DFT results

Calculations on the (010) surface plane of CN [No. 58] (10.6 Å film) with TASK yield a calculated band gap of 0.00 eV.
Calculations on Br substituting for Cl in Cs2NaTbCl6 [Fm-3m] (1 in 18) with HSEsol yield a calculated HOMO-LUMO gap of 5.922 eV, a M_tot per cell of 18 μB and a largest single-site spin moment (m_max) of 5.964 μB.
Calculations on the Bi_Zr defect (site 1 of 2) in Zr4SnS8 [No. 166] (1 in 8) with rev-vdW-DF2 (remark: doubtful: it includes the strain energy of another functional's geometry) yield a substitution energy E_sub of 4.12 eV.
With HSE06 hybrid DFT, we obtain for the (010) surface plane of Rh2CuAl8 [No. 12] (20.4 Å film) a density of states N(E) averaged over approximately EF ± 0.2 eV of 0.282 states/eV per atom.
With HSE06 hybrid DFT, we obtain for the (11-20) surface plane of Cd3ZnS3Te [No. 160] (12.4 Å film) a calculated lowest direct bandgap of 2.312 eV.
With HSEsol, we obtain for AgSbS2 [P2/c] a calculated lowest direct bandgap of 1.308 eV. In the lab, AgSbS2 (miargyrite, monoclinic, Cc) shows a band gap of 1.72 eV (powder, diffuse reflectance spectroscopy).
With HSE06 hybrid DFT, we obtain for the (100) surface of Be4CdTe5 [I-4m2] (8.1 Å film) an ionization potential of 5.32 eV.
With SOGGA, we obtain for the Ir_Co defect in hcp cobalt metal [No. 194] (1 in 36) a density of states N(E) averaged over approximately EF ± 0.4 eV of 1.032 states/eV per atom, an electron spin polarization in an energy window around EF of -47.50 %, a M_tot per cell of 57.17 μB and a largest single-site spin moment (m_max) of 1.669 μB.
With HISS, we obtain for LaRuIrAs2 [No. 119] a volume per atom of 19.0 Å3/atom.
With HSE06 hybrid DFT, we obtain for Hf2InN [P63/mmc] a density of states N(E) averaged over approximately EF ± 0.4 eV of 0.286 states/eV per atom.
Calculations on the neutral Zr_i defect in Ba2ScZrO6 [No. 225] (30-atom cell, from the pure elements) with GGA-PBEsol yield a formation energy E_f of -4.24 eV.
Calculations on the (110) surface of PuTe [Fm-3m] (8.7 Å film) with r2SCAN meta-GGA yield a net magnetic moment μ of 2.97 μ_B/atom.
With HSE06 hybrid DFT, we obtain for the (001) surface plane of cadmium metagermanate [No. 15] (10.5 Å film) a surface energy per unit area of 0.83 J m-2.
With GGA-PBEsol, we obtain for a (10-10) film of Mn2Fe3Al4 (about 14 Å thick (on the ordered crystal's own axes), with Si for the outermost Al) a net magnetic moment μ of 0.86 μ_B/atom.
With GGA-PBEsol, we obtain for Ga3AlP3Sb [No. 160] a calculated HOMO-LUMO gap of 0.000 eV.
Calculations on the (100) surface plane of PdIn2 [No. 70] (8.2 Å film) with HSE06 hybrid DFT yield a work function of 4.07 eV.